When tetragonal ordered Ge0.25Si0.75 [#115] ((100) biaxial strain, ε = +1%) is calculated with PBE, the mean atomic volume is 21.6 Å³/atom. We ran rigid-ion Morse (force field) on rhombohedral ordered Mg0.5Zn0.5O [#160] ((0001) biaxial strain, ε = -0.8%) and found that its mean atomic volume is 11.8 Å³/atom. When rhombohedral CaCeRu2O6 [#155] (pressurized to 2 GPa) is calculated with MACE-MPA-0 (machine-learned potential), the mean atomic volume is 11.8 Å³/atom. We ran GFN1-xTB (tight binding) on orthorhombic B3P2As [#36] and found that its mean atomic volume is 12.3 Å³/atom. In experiments on ZrFe2 (Fd-3m), the volume is 14.83 Å³/atom (diffraction). We ran PBEsol on MgCu2-type ZrFe2 and found that its mean atomic volume is 13.9 Å³/atom. We ran PBE on hexagonal CsZrCl3 [#194] and found that its mean atomic volume is 30.5 Å³/atom. When Na2SnCSiO7 [P21/m] is calculated with PBEsol, the mean atomic volume is 13.3 Å³/atom. We ran PBEsol on Ru3Ir5 [Amm2] (+2.4% biaxial strain in the (001) plane) and found that its mean atomic volume is 14.2 Å³/atom.